DFT results

Calculations on CsSiF5 (P2_12_12_1, #19) with r2SCAN+rVV10 yield a mean atomic volume of 15.6 Å³ per atom.

Calculations on Al2Mo2O8(AsO4) (C2/c, #15) with r2SCAN+U yield a mean atomic volume of 15.5 Å³ per atom.

Calculations on Ru2Nb3O10 (P4_2/mnm, #136) with r2SCANh yield a mean atomic volume of 11.2 Å³ per atom.

With DFT (r2SCAN), we obtain for MoBeSi (Pnma, #62) a mean atomic volume of 12.1 Å³ per atom.

Calculations on TaNbC (P-3m1, #164) with DFT (r2SCAN) yield a mean atomic volume of 14.0 Å³ per atom.

Calculations on NaSc27Sb6N24 (P31m, #157) with DFT (PBEsol) yield a mean atomic volume of 13.9 Å³ per atom.

Calculations on yttrium fluoride (P-3c1, #165) with r2SCAN+rVV10 yield a mean atomic volume of 11.3 Å³ per atom. In experiments on YF3 (Pnma), the volume is 11.96 Å³/atom (diffraction).

With DFT (r2SCAN), we obtain for MgGa5O8 (F-43m, #216) a mean atomic volume of 10.6 Å³ per atom.

Calculations on NiCuSb2 (Pmma, #51) with DFT (r2SCAN) yield a mean atomic volume of 18.2 Å³ per atom. In the lab, NiCuSb2 (P-3m1) shows a volume of 18.26 Å³/atom (diffraction).

With DFT (r2SCAN), we obtain for ThOs2P2 (P4/nmm, #129) a mean atomic volume of 16.7 Å³ per atom.

With DFT (r2SCAN), we obtain for TbFe4P12 (Im-3) a mean atomic volume of 13.7 Å³ per atom.

With DFT (r2SCAN), we obtain for Ta3Co2Au3 (P2/m, #10) a mean atomic volume of 16.1 Å³ per atom.

With rev-vdW-DF2, we obtain for AlTe2 (P-3m1, #164) a mean atomic volume of 28.4 Å³ per atom.

With DFT (r2SCAN), we obtain for Lu2Ac3Al3O12 (Ia-3d, #230) a mean atomic volume of 14.1 Å³ per atom.

With DFT (r2SCAN), we obtain for TaIr3Pd2 (P4mm, #99) a mean atomic volume of 14.9 Å³ per atom.

With r2SCAN+rVV10, we obtain for In3GaSnSe3S (Pa-3, #205) a mean atomic volume of 27.1 Å³ per atom.

With DFT (r2SCAN), we obtain for apatite-type Ba5(AsO4)3F a mean atomic volume of 17.7 Å³ per atom.

Calculations on Sc5Re2O12 (C2/m, #12) with DFT (r2SCAN) yield a mean atomic volume of 11.3 Å³ per atom.

With r2SCAN+rVV10, we obtain for Ta2RuOs (Fm-3m) a mean atomic volume of 15.8 Å³ per atom.

With hybrid DFT (HSE06), we obtain for ordered BaGe1.5Si0.5O5 (C2/m, #12) a mean atomic volume of 12.1 Å³ per atom.

Calculations on Fr3C8 (R-3m, #166) with r2SCAN+rVV10 yield a mean atomic volume of 30.2 Å³ per atom.

Calculations on ZrTi2N (Cmmm, #65) with DFT (r2SCAN) yield a mean atomic volume of 15.1 Å³ per atom.

Calculations on BaAc2Al2TiO9 (Cmmm, #65) with DFT (r2SCAN) yield a mean atomic volume of 11.9 Å³ per atom.

With DFT (r2SCAN), we obtain for HoNi6Pt24Pb (Pm) a mean atomic volume of 15.1 Å³ per atom.